| Compound | Symmetry | Case | experiment | Theory | Calculated VBM–CBM gap [eV] |
|---|---|---|---|---|---|
| cubic PtNiSi | F-43m | - | PtNiSi (P-62m): band gap = 0 eV (metallic, no gap) | WC | 0.0 |
| orthorhombic Ti2HfSiS8 | Pmmm | (1+1) SL | - | GGA-PBEsol | 0.0 |
| MoSeTe | - | ultrathin sheet, bilayer, 180° twist, Se on top of Te | - | HSE | 1.2 |
| calcium chloride (CaCl2) | - | ultrathin sheet, two monolayers in the same orientation, chlorine above calcium | - | optB88-vdW | 5.4 |
| hexagonal SrTl2 | P6_3/mmc | - | - | PW91+U | 0.0 |
| monoclinic Rb2Li2SeS | P2_1/m | (4+4) SL | - | HSE06@PBE | 3.4 |
| anatase hafnium dioxide | I4_1/amd | - | HfO2 (phase not stated): band gap = 5.65 eV (300 K) | GGA-PBEsol | 4.4 |
| NaLaTi2O6 | P4/mmm | - | - | GGA-PBEsol | 1.9 |